DFT results

formula & space group & case & measured & theory & volume [Å3/atom] \\
\hline
TaPt & Pmma & -1% uniaxial strain along [001] & - & r2SCAN & 16.1 \\
Mg2SCl2 & P-3m1 & - & - & PET-OMAD-S+D3(BJ) (machine-learned potential) & 19.2 \\
ordered In$_{0.25}$Ga$_{0.75}$P$_{0.25}$Sb$_{0.75}$ & P3m1, trigonal & - & - & GAM & 30.5 \\
CaCuP & P63/mmc & - & - & PBEsol & 17.9 \\
Ag4Zn2Si2Se3S5 & P1 & +1.5% uniaxial strain along [100] & - & r2SCAN & 22.2 \\
CdZn$_{2}$O$_{3}$ & Cmc2$_{1}$, orthorhombic & - & - & r2SCAN+rVV10 & 13.0 \\
ZnGe & C2/m, monoclinic & - & - & LDA & 18.6 \\
AuKO$_{2}$ & C2/m, monoclinic & - & AuKO2 (Pmmm): volume = 15.75 Å³/atom (diffraction) & r2SCAN+rVV10 & 16.2 \\
B1 GaAs & - & - & GaAs (F-43m): volume = 22.59 Å³/atom (diffraction) & GFN1-xTB (tight binding) & 19.6 \\
Ge$_{2}$Nb$_{4}$GaSiSb$_{4}$ & I$\bar{4}$2m, tetragonal & - & - & HSE06 & 18.6 \\
CsCuClBr & Cmcm & - & - & r2SCAN+D4 & 29.9 \\
CSi$_{13}$ & R3m, rhombohedral & - & - & PBEsol & 18.7 \\
PdCs$_{2}$C$_{2}$ & P$\bar{3}$m1, trigonal & - & volume = 29.02 Å³/atom (diffraction) & PET-MAD-S 1.6+D3(BJ) (machine-learned potential) & 28.7 \\
LaMgGe$_{2}$ & P4/mmm, tetragonal & - & - & MACE-MPA-0 (machine-learned potential) & 23.3 \\
PtSSe & C2/m & +2.4% biaxial strain in the (100) plane & - & rev-vdW-DF2 & 22.2 \\
NiPdIn4 & P4/mmm & - & - & OFR2 & 20.3 \\
ZnAs$_{2}$ & I4$_{1}$22, tetragonal & - & ZnAs2 (P21/c): volume = 23.29 Å³/atom (diffraction) & PBEsol & 20.8 \\
HgN$_{2}$ & C2/m, monoclinic & - & - & PBEsol & 24.1 \\
Mn$_{2}$V$_{3}$TaTi$_{4}$ & Amm2, orthorhombic & - & - & BEEF-vdW & 14.7 \\
TiAl3-type Pt$_{3}$V & - & - & volume = 14.36 Å³/atom (diffraction) & MEAM (force field) & 14.5 \\
CdPb$_{3}$S$_{4}$ & C2/m, monoclinic & - & - & LDA & 23.3 \\
Zn2Zr3O8 & C2/m & - & - & LDA & 12.3 \\
Ga$_{2}$Si$_{2}$O$_{7}$ & Fd$\bar{3}$m, cubic & - & - & MACE-MPA-0 (machine-learned potential) & 8.9 \\
3R-WS$_{2}$ & R3m, rhombohedral & - & volume = 17.74 Å³/atom (diffraction) & LDA & 17.1 \\
CuAl$_{2}$ & C2/c, monoclinic & - & CuAl2 (I4/mcm): volume = 14.96 Å³/atom (diffraction) & HSE12 & 14.7 \\
Ge$_{3}$Si$_{2}$C & I$\bar{4}$m2, tetragonal & +1% equibiaxial strain in (001) & - & PET-MAD-S 1.6 (machine-learned potential) & 18.2 \\
Hf2Zr2S3Se5 & P3m1 & -1.5% biaxial strain in the (0001) plane & - & r2SCAN+D3(BJ) & 23.7 \\
BaAuO2 & C2/m & - & - & HSE06 & 18.0 \\
ordered Nb$_{2}$CSi$_{0.5}$Sn$_{0.5}$ & P$\bar{6}$m2, hexagonal & - & - & PET-OMAD-S (machine-learned potential) & 14.6 \\
In$_{3}$NAs$_{2}$ & P3m1, trigonal & -2% equibiaxial strain in (10$\bar{1}$0) & - & PET-MAD-S 1.6 (machine-learned potential) & 23.3 \\
LuSbTe & I4/mmm & - & - & CAM-B3LYP+SOC & 27.7 \\
ScHfIrCu & F-43m & - & - & PBEsol & 16.6 \\